Calculated properties

When ordered In₀.₇₅Ga₀.₂₅Sb₀.₅As₀.₅ (R3m, No. 160) is calculated with GGA-PBE, the volume is 31.5 Å³/atom. We ran GGA-PBE on PbFe₂SnO₆ (P4/mmm, No. 123) and found that its magnetic moment is 0.69 μB/atom. When Li₄Fe₃Ge (R32, No. 155) is calculated with GGA-PBE, the magnetic moment is 0.83 μB/atom. When corundum-type rhodium sesquioxide (+1.5% biaxial strain in the (10-10) plane) is calculated with GGA-PBE, the electron effective mass is 2.29 m_e. We ran DFT-LDA on Ti₂AgIn (P4mm, No. 99) (+2% uniaxial strain along [100], other dimensions held) and found that its mean distance to the nearest neighbour is 2.795 Å and its shortest distance from Ti to its first shell of neighbours is 2.741 Å. When AgCuSnBi (Pmm2, No. 25) is calculated with GGA-PBE, the volume is 23.1 Å³/atom. When CaPbTi2O6 (P4/mmm) (at 2 GPa) is calculated with GGA-PBEsol, the change in volume is -1.022 %. We ran GGA-PBE on ordered Hf₀.₅Zr₀.₅GeO₄ (I4̄, No. 82) (+0.5% uniaxial strain along [110]) and found that its calculated smallest direct gap is 3.992 eV. When InGa4AlP6 (R3) is calculated with GFN1-xTB (tight binding) (remark: without LO-TO splitting), the highest zone-center phonon is 394 cm-1. When Pb₄HgS₄Se (Cm, No. 8) is calculated with PET-OMat-S (machine-learned potential), the formation energy is -0.45 eV/atom. We ran r²SCAN on MoC (molybdenum monocarbide) (P6₃/mmc, No. 194) and found that its density is 8.546 g/cm³, its mean distance to the nearest neighbour is 2.205 Å, its lattice constant a is 2.916 Å, its lattice constant c is 5.697 Å and its mean distance from the C site to its 6 nearest neighbours is 2.205 Å. When MoC (hexagonal) is measured, the density is 9150 kg/m³. We ran GGA-PBE on ordered AgTa₀.₅Nb₀.₅O₃ (R3̄, No. 148) and found that its calculated smallest direct gap is 1.613 eV. When ordered AlP₀.₅As₀.₂₅Sb₀.₂₅ (Pmm2, No. 25) (at 6 GPa) is calculated with PBE+D3, the volume is 21.6 Å³/atom. When zinc-blende CdTe (F-43m) (-2.4% uniaxial strain along [110]) is calculated with r²SCAN, the hole mass (harmonic mean over directions) is 0.213 m_e, the energy relative to the unstrained cell is 2.773 meV/atom and the uniaxial stress, positive in tension is -0.990 GPa. Experimentally, unstrained CdTe (F-43m) has a hole mass of 0.72 m_e. When Ni₅Zn₄Sn (P4/mmm, No. 123) is calculated with revTPSS, the density of states within about 0.2 eV of the Fermi level is 0.524 states/eV per atom. When MnC₂O₆ (P2₁/c, No. 14) (-2.4% biaxial strain in the (001) plane) is calculated with r2SCAN+D3(BJ), the longest distance from O to its first shell of neighbours is 1.299 Å and the strain normal to the (001) plane is 2.010 %. When zinc-blende indium(III) antimonide (F4̄3m, No. 216) is calculated with GGA-PBEsol, the shear modulus (Hill average) is 20.68 GPa, the Young's modulus (Hill average) is 53.38 GPa, the elastic constant C11 is 60.97 GPa, the elastic constant C12 is 33.34 GPa, the elastic constant C44 is 27.09 GPa and the Poisson's ratio (Hill average) is 0.291. Experiment gives it a shear modulus of 23 GPa (isotropic average), a Young's modulus of 61.9 GPa (zincblende, isotropic polycrystal average), a C11 of 69.18 GPa (zincblende, extrapolated to 0 K from 4.2 K, at 10 MHz, ultrasound), a C12 of 36.5 GPa (300 K), a C44 of 30.2 GPa (ZnS type, single crystal, adiabatic) and a Poisson's ratio of 0.27 (sphalerite). When CaWO4 (I41/a) is calculated with r²SCAN (remark: without LO-TO splitting), the highest zone-center phonon is 925 cm-1. As measured, CaWO4 (I41/a) has a highest zone-centre phonon of 910 cm⁻¹ (spontaneous Raman). We ran GGA-PBE on SbAl₅P₃As₃ (Cm, No. 8) and found that its volume is 22.8 Å³/atom. When ordered Cd₀.₅Hg₀.₅S (P4̄m2, No. 115) is calculated with Stillinger-Weber (force field), the volume is 25.0 Å³/atom. When TiWO₅ (Pmc2₁, No. 26) is calculated with HSE, the calculated band gap is 3.71 eV. When PtCoCu₂ (R3m, No. 160) is calculated with LAK, the density of states within about 0.2 eV of the Fermi level is 0.511 states/eV per atom, the mean Fermi velocity is 5.475 10⁵ m/s, the spin polarisation near the Fermi level is -42.55 % and the largest spin moment on one atom is 2.117 μB. We ran DFT-LDA on Hf2Si3C3Sn2 (R3m) and found that its density of states within about 0.2 eV of the Fermi level is 0.471 states/eV per atom. When ordered Mg₀.₇₅Zn₀.₂₅O (R3̄m, No. 166) (-0.5% uniaxial strain along [0001]) is calculated with GGA-PBEsol, the energy relative to the unstrained cell is 0.215 meV/atom and the uniaxial stress, positive in tension is -1.464 GPa. We ran HSE on HgZnS2 (P3m1) and found that its calculated band gap is 0.91 eV. When cubic tungstic oxide (-0.75% biaxial strain in the (110) plane) is calculated with SevenNet-0 (machine-learned potential) (remark: without LO-TO splitting), the highest zone-center phonon is 628 cm-1. We ran r²SCAN on Cu2GaAlO4 (C2/m) (remark: doubtful: it includes the strain energy of another functional's geometry) and found that its formation energy is -1.93 eV/atom. When Cs2HgO2 (I4/mmm) (+2% biaxial strain in the (001) plane, other dimensions held) is calculated with PBE0@PBE, the calculated band gap is 4.27 eV. We ran GFN1-xTB (tight binding) on Ga₂Al₂As₃Bi (Pm, No. 6) (+1.5% biaxial strain in the (001) plane) and found that its volume is 26.9 Å³/atom. When ordered PbS₀.₂₅Se₀.₇₅ (P4/mmm, No. 123) (-4.5% uniaxial strain along [001]) is calculated with GFN1-xTB (tight binding), the energy relative to the unstrained cell is 53.36 meV/atom and the uniaxial stress, positive in tension is -16.20 GPa. We ran SevenNet-0 (machine-learned potential) on tetragonal perovskite monostrontium ruthenate (I4/mcm, No. 140) (-2.4% uniaxial strain along [100]) and found that its energy relative to the unstrained cell is 2.847 meV/atom and its uniaxial stress, positive in tension is -3.041 GPa. When a sheet of MnCrS₂Br₂ is calculated with GGA-PBEsol (remark: doubtful), the spin polarisation near the Fermi level is 41.10 %.